First-principles data

| Crystal | Symmetry | System | Functional | Remark | Result | measured |
|---|---|---|---|---|---|---|
| beta-HfNBr | R-3m | - | CHGNet 0.3.0+D3(BJ) (machine-learned potential) | - | volume 18.2 Å³/atom | HfNBr (Pmmn): volume 21.12 Å³/atom (diffraction) |
| InBiO4 | P2/c | (001) biaxial strain, ε_∥ = +3%, ε_⊥ = 0 | PET-OMAD-S (machine-learned potential) | - | lowest optical phonon at the zone centre (negative if imaginary) 94.61 cm⁻¹ | - |
| TlGaSSe | R3m | - | optB88-vdW | doubtful: it includes the strain energy of another functional's geometry | formation energy -0.36 eV/atom | - |
| MgZrIrCo | F-43m | +3% (110) biaxial strain | hybrid DFT (HSE06) | - | density of states within about 0.2 eV of the Fermi level 0.111 states/eV per atom; energy relative to the unstrained cell 27.41 meV/atom; mean in-plane stress, positive in tension 9.047 GPa | - |
| TaW3Mo4 | Pmmm | +1.5% (100) biaxial strain | DFT (r2SCAN) | - | lowest optical phonon at the zone centre (negative if imaginary) 97.46 cm⁻¹ | - |
| Bi2LuO4F | C2/m | - | r2SCAN+D3(BJ)-ATM | - | hole mass (harmonic mean over directions) 1.044 m_e | - |
| Ti3TaGe2 | P-3m1 | - | DFT-PBEsol | - | phonon-limited resistivity at 300 K 46.7 μΩ cm | - |
| Cd2GeO4 | I-42m | - | DFT-PBEsol | - | elastic Debye temperature 235.1 K | - |